How well do first-principles methods describe Tm2Al3Si2 (C2/m)?

Volume: calculated: DFT (r2SCAN) 18.32 Å³/atom | measured: 18.33 Å³/atom (diffraction)